According to PET-MAD-S 1.6 (machine-learned potential), MgSc3Ru2 [P4/mmm] has a cell volume per atom of 18.9 Å^3/atom.
At the SCAN+rVV10 level, CuIn2PSe2 [I-4m2] (P = 2 GPa) shows a cell volume per atom of 23.8 Å^3/atom.
According to SG4, Sr3PBr3 [Pm-3m] has a cell volume per atom of 33.0 Å^3/atom.
At the r²SCAN+SOC level, K2AcLuSe4 [P2/m] shows a cell volume per atom of 31.3 Å^3/atom.
According to r2SCAN, La2Sc2Sn2N [I4/mmm] has a cell volume per atom of 24.6 Å^3/atom.
According to HSE12, YTaAs [I4/mmm] has a cell volume per atom of 20.2 Å^3/atom.
According to GFN1-xTB (tight binding), Ag2CdI4 [I-42m] (-2.4% (100) biaxial strain) has a cell volume per atom of 37.1 Å^3/atom.
At the PBEsol level, Mg3PtAu2 [P4/mmm] shows a cell volume per atom of 16.6 Å^3/atom.
At the r²SCAN+rVV10 level, FeNi2Te4 [C2/m] (+2% biaxial strain in the (001) plane) shows a cell volume per atom of 20.1 Å^3/atom.
At the HISS level, Ti6IrBi [Pm-3] (+1% biaxial strain in the (001) plane) shows a cell volume per atom of 16.9 Å^3/atom.
At the HSE06+D3(BJ) level, orthorhombic CuGeO3 [Pmma] (-0.5% uniaxial strain along [010]) (remark: not the ground state) shows a cell volume per atom of 11.7 Å^3/atom. Measurements on unstrained CuGeO3 (Pmma) find a volume of 11.98 Å³/atom (diffraction).
At the PET-OMat-S (machine-learned potential) level, NaAlSeS [C2] shows a cell volume per atom of 24.8 Å^3/atom.